* Al4N3P in #156, at a pressure of 6 GPa: OFR2 volume 12.1 Å^3/atom
* AuMgCsS2 in #67: r2SCAN+SOC volume 27.3 Å^3/atom
* GaIn2Co3Sc6 in #65: r2SCAN (remark: doubtful) volume 18.5 Å^3/atom
* ordered TiIn0.5Ga0.5 in #123: HISS volume 17.0 Å^3/atom
* 8H-carborundum, biaxially strained by -0.5% in the (0001) plane: Tersoff (force field) volume 10.0 Å^3/atom [experiment: unstrained SiC (8-layer polytype, P63mc): volume 10.34 Å³/atom (diffraction)]
* VFeSb in F-43m, at 2.5 GPa: LDA volume 15.0 Å^3/atom
* 8H-zinc monosulfide in #186: vdW-DF-C09 volume 19.8 Å^3/atom [experiment: volume 19.71 Å³/atom (8-layer polytype, diffraction)]
* AlTe (aluminium monotelluride) in #160, at a pressure of 4 GPa: r2SCAN+D3(BJ) volume 27.9 Å^3/atom
* Ba2Cu2O3 in C2/m: MACE-MPA-0+D3(BJ) (machine-learned potential) volume 21.2 Å^3/atom
* TaHf2MoCo2 in Fmm2: GAM volume 16.1 Å^3/atom
* SnCa6Se2S6 in #225: r2SCAN volume 25.2 Å^3/atom
* CrFePd8Au2 in Fmmm: HSE06 (remark: not the ground state) volume 15.4 Å^3/atom
* AgAuCaGe2 in #119: r2SCAN+rVV10 volume 20.0 Å^3/atom
* ZnPdYGe2 in #119: BEEF-vdW volume 18.6 Å^3/atom
* Mg3Te2Se in #71: r2SCAN+D3(BJ) volume 23.8 Å^3/atom
* Sr2Ge (distrontium germanide) in #225, -0.5% uniaxial strain parallel to [111]: SevenNet-0 (machine-learned potential) volume 37.5 Å^3/atom [experiment: unstrained Sr2Ge (Pnma): volume 33.67 Å³/atom (diffraction)]
* InGa2Sb2P in Cmc21: PBEsol volume 27.2 Å^3/atom
* ZnPd3Ag2 in #123: optB88-vdW volume 15.7 Å^3/atom
* Mg4BeCdTe6 in Cm: r2SCAN volume 31.9 Å^3/atom
* CuGe2As3 in Cc: MACE-MPA-0 (machine-learned potential) volume 22.5 Å^3/atom
* Na3SH in #221: r2SCAN volume 16.7 Å^3/atom
* ZnCs4P2 in #166, biaxially strained by -1.6% in the (0001) plane: r2SCAN volume 42.1 Å^3/atom
* Al8AuPt3 in #221: r2SCAN volume 17.4 Å^3/atom
* AgTi2ZrN in #123, +2% uniaxial strain parallel to [110]: PET-OMAD-S (machine-learned potential) volume 15.1 Å^3/atom
* Li2Rb2OBr2 in #139: r2SCAN volume 24.1 Å^3/atom
* YRb3Br6 in #148: LDA volume 37.1 Å^3/atom
* InBY4Sb6 in #8: r2SCAN+SOC volume 33.2 Å^3/atom
* 2H-WS2 in P63/mmc, +1.5% biaxial strain in the (0001) plane: MACE-MPA-0+D3(BJ) (machine-learned potential) volume 18.3 Å^3/atom [experiment: unstrained WS2 (P63/mmc): volume 17.68 Å³/atom (diffraction)]
* PdNbTa in #129: optB88-vdW volume 17.1 Å^3/atom
* ZnBe3SeTe3 in #6, biaxially strained by -1% in the (100) plane: HSE06 volume 22.2 Å^3/atom
* FeNiCu2 in P4mm: PBEsol volume 11.0 Å^3/atom
* ScCu3 in #139: PBEsol volume 13.6 Å^3/atom